GFN1-xTB (tight binding) predicts that Ga3InAs4 (Amm2) (remark: without LO-TO splitting) has a top optical phonon of 235 cm⁻¹. GFN1-xTB (tight binding) predicts that MoSSe (P-6m2) (-0.75% biaxial strain parallel to (0001)) (remark: doubtful: it relaxed to a cell whose proportions differ from the given one's by over 8%; without LO-TO splitting) has a top optical phonon of 394 cm⁻¹. Experimentally, MoSSe (Janus 2H-type monolayer, P3m1) has a highest zone-centre phonon of 441 cm⁻¹ (monolayer, 298 K, Raman). MACE-MPA-0 (machine-learned potential) gives Ba2SnAs2 (Cmc21) (remark: without LO-TO splitting) a top optical phonon of 166 cm⁻¹. MACE-MPA-0 (machine-learned potential) gives Zr2LaKO6 (Pmm2) (remark: without LO-TO splitting) a top optical phonon of 749 cm⁻¹. DFT-PBEsol gives O2-lithium cobalt dioxide (P6_3mc) ((0001) biaxial strain, ε_∥ = -2.25%, ε_⊥ = 0) (remark: without LO-TO splitting) a top optical phonon of 666 cm⁻¹. As measured, unstrained LiCoO2 (rhombohedral layered, R-3m) has a highest zone-centre phonon of 595 cm⁻¹ (Raman spectroscopy). DFT-PBEsol predicts that CuAu-ordered GaAlN2 (P-4m2) (+1.5% shear strain between [110] and [001]) (remark: without LO-TO splitting) has a top optical phonon of 688 cm⁻¹. DFT-PBEsol predicts that ZrMgN2 (R-3m) (remark: without LO-TO splitting) has a top optical phonon of 627 cm⁻¹. DFT-PBE predicts that Mg7CaGe4 (P-43m) (at the lattice parameters of CaMg7Si4) (remark: without LO-TO splitting) has a top optical phonon of 312 cm⁻¹. PET-OMat-S (machine-learned potential) predicts that VTiO4 (I-4m2) (remark: without LO-TO splitting) has a top optical phonon of 596 cm⁻¹. SevenNet-l3i5 (machine-learned potential) predicts that Heusler AlFe2V (remark: without LO-TO splitting) has a top optical phonon of 357 cm⁻¹. WC predicts that B2 GaRu (remark: without LO-TO splitting) has a top optical phonon of 218 cm⁻¹. PET-OMat-S (machine-learned potential) predicts that Bi2Ag3K3 (P-6m2) (remark: without LO-TO splitting) has a top optical phonon of 193 cm⁻¹. DFT-PBEsol gives ScAlN2 (C2/m) (remark: without LO-TO splitting) a top optical phonon of 760 cm⁻¹. PET-OMat-S (machine-learned potential) gives CoTiCa2O6 (P4/mmm) (remark: without LO-TO splitting) a top optical phonon of 760 cm⁻¹. DFT-r2SCAN predicts that SrZrO3 (Pm-3m) (at 5 GPa) (remark: without LO-TO splitting) has a top optical phonon of 605 cm⁻¹. CHGNet 0.3.0 (machine-learned potential) gives K2SeOF4 (Cmcm) (remark: without LO-TO splitting) a top optical phonon of 893 cm⁻¹.